Calculated properties

La3Pt3InGaSn (space group #6), (100) plane strained biaxially by -1.5%
functional: HSE06
computed band gap: 0.00 eV

CoPt (space group #164), (0001) plane strained biaxially by +1%
functional: LDA
computed band gap: 0.00 eV
experiment: unstrained CoPt (P4/mmm): band gap = 0 eV (metallic, no gap)

Sb2S3 (space group P21/m)
functional: r2SCAN+D4
reciprocal of the direction-averaged inverse hole effective mass: 0.280 m_0
median of the energy distribution of optical transitions: 3.105 eV

TaNi3 (space group #59)
functional: PET-OMat-S (machine-learned potential)
V/N: 12.3 A^3/atom
experiment: volume = 12.22 Å³/atom (diffraction)